Computed values

trigonal Se in P3_221, #154, -0.8% [11-20] uniaxial strain by WC -> computed bandgap energy 0.4 eV; vs lab value: unstrained Se (P3121): band gap 1.74 eV
beta-Mg2P2O7 in C2/m, #12 by PBE+D3(BJ) -> directional harmonic mean hole mass ⟨1/mh*⟩⁻¹ 2.201 m_e
trigonal Te in P3121 by PBE (remark: without LO-TO splitting) -> ω_max(Γ) 130 cm-1; vs lab value: highest zone-centre phonon 141.2 cm⁻¹ (powder, Raman)
TiS2 in P-3m1, #164 by LDA -> mean magnitude of the group velocity on the Fermi surface 3.890 10⁵ m/s
Ba2ZrGeO6 in Amm2 by MACE-MPA-0 (machine-learned potential) -> frequency of the lowest Γ-point optical mode (negative values denote imaginary frequencies) 85.92 cm-1
Eu2CrMnBi4 in Imm2, #44 by r2SCAN -> formation energy from the elements -0.5 eV per atom
tetragonal K2SnBr6 in P4/mnc, +2.4% biaxial strain in the (001) plane by PBE+D3 -> computed bandgap energy 1.0 eV
InAlPSb in Pmm2, #25, at 2 GPa by PBEsol -> volume 21 Å³/atom
AuAgTe4 in P2/c, #13 by r2SCAN (remark: doubtful: it includes the strain energy of another functional's geometry) -> formation energy from the elements -0.1 eV per atom
MgHg2N2 in I4/mcm, #140 by LDA -> density of states N(E) averaged over approximately EF ± 0.2 eV 0.741 states/eV per atom
inverse perovskite LiBaF3, +1.5% shear, axes [110] and [001] by PBEsol -> elastic strain energy 0.424 meV atom⁻¹, σ_shear 0.736 GPa
Co2FeAl in Cmmm by PBE+D2 -> magnetic moment per atom 1.2 μ_B/atom; vs lab value: Co2FeAl (Fm-3m): saturation moment per atom 1.38 μB